| compound | space group | case | method | enthalpy of formation [eV/atom] | expt. |
|---|---|---|---|---|---|
| RbSnI3 | R3c | - | r2SCAN+rVV10 | -0.99 | - |
| Ho2MgNi2 | P4/mbm | - | DFT (r2SCAN) | -0.36 | - |
| BaTa2S4 | Pbcm | no spin | r2SCAN+rVV10 | -1.62 | - |
| LiMgHg | I4mm | - | DFT (r2SCAN) | -0.28 | - |
| rock-salt LiBr | - | - | DFT (r2SCAN) | -1.74 | formation enthalpy = -83.9 kcal/mol, or -1.82 eV/atom (NaCl type, 298 K) |
| CaBi | P63/mmc | spin-paired calculation | DFT (r2SCAN) | -0.94 | - |
| BiAsO4 | I41/amd | - | vdW-DF-cx | -1.38 | BiAsO4 (phase not stated): formation enthalpy = -1.3736 eV/atom (298.15 K) |
| AgGaO2 | Pna21 | - | DFT (r2SCAN) | -1.33 | - |
| RbYbBr3 | Pnma | - | DFT (r2SCAN) | -2.15 | - |
| NaLi3F4 | I4/mmm | - | r2SCAN+U | -3.07 | - |
| LuSeCl | Pbcn | - | r2SCAN+D4 | -2.30 | - |
| M'-fergusonite ErTaO4 | - | - | DFT (r2SCAN) | -3.59 | - |
| Ti2SnB | P63/mmc | - | DFT (r2SCAN) | -0.56 | - |
| Na2CaSiO4 | Pc | - | DFT-PBEsol | -2.54 | - |
| Ni11P5 | P1 | - | DFT (r2SCAN) | -0.48 | - |
| Ca3C3S | Cm | - | DFT (r2SCAN) | -0.82 | - |
| Ta3N5 | Cmcm | - | DFT (r2SCAN) | -1.27 | formation enthalpy = -849.8 kJ/mol (powder, high-temperature oxide melt drop solution calorimetry) |
| AcTh2 | I4/mmm | - | DFT-PBEsol | 0.11 | - |
| CaPbBr4 | P21/c | - | rev-vdW-DF2 | -1.49 | - |
| KPbHS2 | R3m | - | r2SCAN+rVV10 | -0.73 | - |
| AgZn5 | Cmmm | - | DFT (r2SCAN) | 0.01 | - |
| MgRh3Al2 | P-3m1 | - | DFT (r2SCAN) | -1.00 | - |
| LiSrAlP2 | P3m1 | - | r2SCAN+rVV10 | -1.02 | - |
| rock-salt EuS | Fm-3m | - | DFT (r2SCAN) | -2.46 | formation enthalpy = -443.5 kJ/mol |